DFT results

BLYP run on tetragonal LaNi2As2 (#139), ε_biax = -1.5% in the (001) plane finished: density of states within about 0.2 eV of the Fermi energy = 0.586 states/eV per atom
GAM run on cubic KBaTa2O6 (#225) finished: formation energy = -2.37 eV/atom
DFT-PBEsol run on tetragonal Rb5AuI4 (#139), (001) plane strained biaxially by +1.5%, remaining dimensions unchanged finished: lowest optical phonon frequency at Γ (imaginary shown as negative) = 13.26 cm-1, one-third of the trace of the high-frequency dielectric tensor = 2.967, zero-frequency electronic refractive index (directional average) = 1.722, optical anisotropy Δn (ne − no) = 0.001
PET-MAD-S 1.6 (machine-learned potential) run on rhombohedral NaSnCl3 (#161) finished: formation energy = -1.53 eV/atom
DFT-PBEsol run on wurtzite-derived Zn3MoN4, ε_biax = -3% in the (001) plane finished: mean atomic volume = 11.5 Å³ per atom [experiment: unstrained Zn3MoN4 (Pmn21): volume = 12.33 Å³/atom (295 K, diffraction)]
SevenNet-0 (machine-learned potential) run on hexagonal Nb3Mo3Ge2Si (#189) finished: C44 = 46.97 GPa, Voigt-Reuss-Hill Poisson ratio ν_VRH = 0.396, longitudinal sound velocity vl (polycrystalline) = 5.032 km s⁻¹, shear sound speed (polycrystalline) = 2.085 km s⁻¹, Debye temperature derived from elastic moduli = 277.6 K
HSE06+D3 run on monoclinic BiSBr (#11), ε_biax = +1.6% in the (100) plane finished: calculated min. direct gap = 2.576 eV, ΔE vs. the undeformed cell = 1.612 meV per atom, ⟨σ∥⟩ (tension positive) = 0.507 GPa [experiment: BiSBr (Pnma): smallest direct gap = 2.25 eV (nanostructure, optical absorption)]
MS1 run on tetragonal MnFe2Ni3 (#123) finished: density of states within about 0.2 eV of the Fermi energy = 0.671 states/eV per atom, spin polarization around the Fermi energy = -60.54 %, max. atomic spin moment ms = 3.683 μB
DFT (r2SCAN) run on hexagonal Ga2Sb (#194), +2.4% uniaxial deformation along [0001], cell otherwise fixed (remark: doubtful) finished: ΔE vs. the undeformed cell = 2.943 meV per atom
DFT (r2SCAN) run on cubic MgZrRhZn (#216) finished: room-temperature resistivity = 35.1 μΩ·cm
DFT (r2SCAN) run on triclinic Ti5Ta (#2) finished: mean atomic volume = 17.4 Å³ per atom
DFT-PBEsol run on Ga5N4P (Imm2) finished: lowest optical phonon frequency at Γ (imaginary shown as negative) = 100.1 cm-1
TPSS run on MgCdS2 (I-42d) (remark: doubtful: it includes the strain energy of another functional's geometry) finished: formation energy = -1.05 eV/atom
LAK run on tetragonal ordered MgSe0.5S0.5 (#115), periodic 2/2 multilayer finished: mean atomic volume = 24.5 Å³ per atom
EAM (force field) run on cubic Mg2NiCu (#225) finished: mean atomic volume = 16.9 Å³ per atom
DFT (LDA) run on rhombohedral CoIr3Sb4Te4 (#146), (0001) plane strained biaxially by +2.4%, remaining dimensions unchanged finished: calculated energy band gap = 0.39 eV